Simulation summary

When Sc3In2N5 (#71) is calculated with DFT (PBE), the volume is 12 Å³ per atom. When the (110) surface plane of SnSiO4 (#141) (9.3 Å film) is calculated with HSE06@PBE, the electron affinity is 5.9 eV. When Al substituting for Co in HfCoNiSi2 (C2/m) (1 in 6) is calculated with r2SCAN meta-GGA (remark: doubtful: a missing or small moment may come from starting with too little spin, or none), the density of states within about 0.4 eV of the Fermi level is 0.511 states/eV per atom. When a Ga-for-Si substitution (next to 3 Co and 6 Ti) in TiCoSi (#157) (1 in 9) is calculated with SevenNet-l3i5 (machine-learned potential), the substitution energy is 1.2 eV. When a neutral B vacancy (site 3 of 3) in GaB5As6 (Pmm2) (24-atom cell) is calculated with r2SCAN meta-GGA, the mean outward shift of the defect site's first shell of neighbours is 0.059 Å and the largest shift of a host atom is 0.129 Å. When a nanosheet of nickel gallium sulfide (#164) (2 layers) is calculated with r2SCAN meta-GGA (remark: not the ground state), the ionization potential is 4.8 eV. When HfTi5N6 (#10) is calculated with PET-OMat-S (machine-learned potential), the energy of formation is -1.8 eV per atom. When In3GaSe3S (#8) is calculated with rev-vdW-DF2, the energy of formation is -0.5 eV per atom. When a (001) film of CdO (about 12 Å thick, with Mg for the outermost Cd) is calculated with PBE+D3, the ionization potential is 4.9 eV. When the (10-10) surface plane of wurtzite indium phosphide (14.4 Å film) is calculated with r2SCAN meta-GGA (remark: doubtful: it includes the strain energy of another functional's geometry), the surface energy is 0.6 J/m². Experimentally, InP (F-43m) has a surface energy of 0.86 J/m² ((110) face, fracture surface energy). When a sheet of Pt3Te2 (I4/mmm) (1 layer) is calculated with PBE+D3(BJ), the energy of formation is 0.1 eV per atom. We ran DFT (PBE) on the (110) surface of IrNiCuAl3 (P4mm) (4.2 Å film) and found that its mean distance to the nearest neighbour is 2.496 Å, its distance between the film's outermost nuclei is 2.219 Å and its shortest distance between two atoms is 2.418 Å. We ran DFT (PBE) on RuIn3 (#136) and found that its energy of formation is -0.1 eV per atom. When Hg substituting for Ga in beta-GaS (P63/mmc) (25% Hg) is calculated with MS2 (remark: doubtful), the net spin moment of the cell is 0.181 μB and the largest spin moment on one atom is 0.110 μB. We ran DFT (PBEsol) on the (100) surface plane of PtPdSi2 (#31) (7.1 Å film) and found that its work function is 4.9 eV. When CoNi3GeSi3 (#6) is calculated with r2SCAN meta-GGA (remark: doubtful: it includes the strain energy of another functional's geometry), the energy of formation is -0.4 eV per atom. We ran PBE+D3(BJ) on TaSnSe4 (#10) and found that its mean spacing of the layers is 5.901 Å. When cubic CsSnCl3 (Pm-3m) is calculated with DFT (PBEsol), the volume is 34 Å³ per atom. As measured, it has a volume of 33.35 Å³/atom (diffraction). When a Sb-for-Te substitution in rhombohedral germanium telluride (1 in 16) is calculated with DFT (PBEsol), the lattice constant a is 4.133 Å, the lattice constant c is 10.44 Å, the mean distance from the doped site to its 6 nearest neighbours is 2.888 Å and the change in volume per atom is -1.183 %. When a Ga-for-Zn substitution in Cd2ZnS2Se (#156) (1 in 4) is calculated with DFT (PBEsol) (remark: doubtful), the net spin moment of the cell is 0.109 μB and the largest spin moment on one atom is 0.033 μB. We ran revPBE on the (110) surface of L10 TiGa (P4/mmm) (21.6 Å film) (remark: doubtful: it includes the strain energy of another functional's geometry) and found that its surface energy is 1.3 J/m². When the (100) surface plane of monoclinic arsenic tritelluride (7.0 Å film) is calculated with DFT (PBE), the electron affinity is 4.2 eV. When the (11-20) surface plane of CuPt-ordered GaAlAs2 (12.1 Å film) is calculated with revPBE+D3(BJ), the computed smallest direct gap is 1.331 eV. When the (010) surface plane of cotunnite (lead(II) chloride) (4.5 Å film) is calculated with DFT (PBEsol), the computed smallest direct gap is 3.149 eV. When bulk PbCl2 (orthorhombic, Pnma) is measured, the band gap is 4.86 eV (5 K, from n=1 and n=2 excitons, assumed hydrogenic, exciton series).